Calculated properties

Task: estimate the PET-OMat-S (machine-learned potential) result for VLa2MgO6 in No. 148.
Answer: volume per atom 12.3 Å³/atom

Q: What does DFT-r2SCAN give for Ga8In3Cd in No. 115?
A: The density ρ is 6.737 g/cm3, the mean nearest-neighbour distance is 2.895 Å, the lattice parameter a is 5.483 Å, the unit cell dimension c is 8.319 Å, the In–neighbour distance averaged over the 16 closest atoms is 3.336 Å and the Cd–neighbour distance averaged over the 16 closest atoms is 3.314 Å.

Q: What does mBEEF give for HfMnO3 in No. 148 (in the MnPtO3 lattice)?
A: The net magnetic moment μ is 0.00 μ_B/atom.

Q: What does PET-MAD-S 1.6+D3(BJ) (machine-learned potential) give for ordered Na0.5Li1.5Te in No. 115?
A: The Hill-averaged shear modulus G_H is 14.62 GPa, the VRH-averaged elastic modulus E is 37.11 GPa, the elastic constant C11 is 48.40 GPa, the elastic constant C12 is 14.31 GPa, the elastic constant C13 is 17.45 GPa and the elastic constant C33 is 45.96 GPa.

Task: estimate the PET-MAD-S 1.6 (machine-learned potential) result for CdPb2Se2Te in No. 164.
Answer: lowest q = 0 optical phonon frequency ν_opt (minus sign if imaginary) 37.61 1/cm

Q: What does DFT-r2SCAN give for Al3Ti6C2N in No. 8 (+1.2% equibiaxial strain in (010))?
A: The lattice parameter a is 5.304 Å, the cell length b is 9.033 Å, the unit cell dimension c is 7.157 Å, the density ρ is 4.060 g/cm3, the mean nearest-neighbour distance is 2.288 Å and the shortest C–neighbor distance in the first coordination shell is 2.092 Å.

Q: What does DFT-PBEsol give for TaTiSi2 in Pmn21?
A: The volume per atom is 14.7 Å³/atom.

Task: estimate the vdW-DF2 result for Rb2NaInI4 in P2/m.
Answer: harmonic average of the effective mass of holes over crystal directions 1.117 m_0

Q: What does AM05 give for Pd2Ti in No. 139?
A: The calculated E_gap is 0.00 eV.

Q: What does DFT-r2SCAN give for ordered Ba0.8Ca0.2S in No. 166?
A: The harmonic average of the effective mass of holes over crystal directions is 0.762 m_0.

Q: What does N12 give for PdMoTi2 in No. 123?
A: The volume per atom is 15.4 Å³/atom.

Task: estimate the r2SCAN+D3(BJ)-ATM result for Ga2Rh2Ge in No. 164.
Answer: volume per atom 15.4 Å³/atom

Task: estimate the rVV10 result for GeSc4STe6 in No. 164 (remark: without LO-TO splitting).
Answer: maximum zone-center phonon frequency (no LO-TO splitting) 255 1/cm

Experiment gives unstrained Al2Ru (Fddd) a band gap of 0.3 eV (polycrystal, 95% dense, Arrhenius fit of resistivity above 500 K).
Task: estimate the HSEsol result for TiSi2-type Al2Ru (-1% equibiaxial strain in (100)).
Answer: calculated E_gap 0.67 eV

Q: What does SevenNet-l3i5 (machine-learned potential) give for Sn2RbCsO3 in No. 166 (remark: without LO-TO splitting)?
A: The maximum zone-center phonon frequency (no LO-TO splitting) is 589 1/cm.

Task: estimate the PET-OMat-S (machine-learned potential) result for Ni2InSn in P4/mmm.
Answer: Debye temperature from elastic constants 218.7 K

Task: estimate the DFT-HSE06 result for TlZr2 in No. 139.
Answer: density of states within about 0.2 eV of the Fermi energy 0.512 states/eV per atom, avg. Fermi velocity v_F 4.632 10⁵ m/s, elastic constant C11 89.35 GPa, elastic constant C12 152.1 GPa, elastic constant C13 91.38 GPa and elastic constant C33 116.3 GPa

Q: What does vdW-DF-C09 give for GaPtSr in No. 187?
A: The formation energy is -0.81 eV per atom.

Task: estimate the PET-OMAD-S (machine-learned potential) result for ZnPb7Te8 in No. 47 (remark: doubtful: the cell is unstable against strain in DFT).
Answer: Hill-averaged shear modulus G_H 17.17 GPa, VRH-averaged elastic modulus E 45.39 GPa, Voigt-Reuss-Hill Poisson ratio ν_VRH 0.321, longitudinal sound speed in the polycrystalline material 2.821 km s⁻¹, aggregate shear-wave velocity V_S 1.447 km s⁻¹ and Debye temperature from elastic constants 151.8 K

Q: What does DFT-HSE06 give for IrCsRb2O6 in No. 225?
A: The volume per atom is 20.7 Å³/atom.

Task: estimate the TM result for A15 Nb3Si in No. 223.
Answer: formation energy -0.47 eV per atom

Task: estimate the DFT-r2SCAN result for Ge4SSeTe2 in No. 160.
Answer: formation energy 0.06 eV per atom

Task: estimate the DFT-PBEsol result for barium hexafluorostannate in No. 166.
Answer: low-frequency dielectric constant 10.4

Q: What does revPBE0 give for Cu2MgGeSe4 in No. 121 ([001] axis strained uniaxially by -1.5%)?
A: The calculated minimum vertical band gap is 1.943 eV.

Task: estimate the DFT-r2SCAN result for bismuth tantalate in No. 30.
Answer: one-third of the trace of the high-frequency dielectric tensor 5.482 and directionally averaged long-wavelength refractive index 2.341

Q: What does DFT-HSE06 give for AlSc2Cu3O6 in No. 12 (remark: doubtful: it includes the strain energy of another functional's geometry)?
A: The E_mix (ref. CuAlO2 and CuScO2, both R-3m) is 32.62 meV per atom.

Q: What does HISS give for TiNbSi4 in No. 12 (remark: without LO-TO splitting)?
A: The maximum zone-center phonon frequency (no LO-TO splitting) is 368 1/cm.

As measured, InPS4 (I-4) has a volume of 23.87 Å³/atom (diffraction).
Task: estimate the HSE06+D3 result for InPS4 in No. 23 (remark: doubtful: it relaxed to a cell whose proportions differ from the given one's by over 8%).
Answer: volume per atom 27.2 Å³/atom

Experiment gives unstrained BiVO4 (phase not stated) a refractive index of 2.45 (at 670 nm, mean index).
Q: What does r2SCAN+D3(BJ) give for tetragonal scheelite bismuth vanadate ([001] axis strained uniaxially by +1%)?
A: The lowest q = 0 optical phonon frequency ν_opt (minus sign if imaginary) is 60.64 1/cm, the one-third of the trace of the high-frequency dielectric tensor is 6.460, the directionally averaged long-wavelength refractive index is 2.542 and the Δn (n_e − n_o) is -0.205.

Q: What does DFT (LDA) give for BiNiIn2AgSb in No. 5 (under 8 GPa pressure)?
A: The density of states within about 0.2 eV of the Fermi energy is 0.445 states/eV per atom.

Q: What does SG4 give for Ta6GaSi in Pm-3?
A: The density of states within about 0.2 eV of the Fermi energy is 1.213 states/eV per atom.

Task: estimate the DFT-PBEsol result for Pd2ZrLaSb2 in No. 164.
Answer: product of resistivity and electron mean free path along the c direction 19.57 10⁻¹⁶ Ω m², Voigt-Reuss-Hill Poisson ratio ν_VRH 0.330, longitudinal sound speed in the polycrystalline material 4.243 km s⁻¹, aggregate shear-wave velocity V_S 2.139 km s⁻¹ and Debye temperature from elastic constants 255.4 K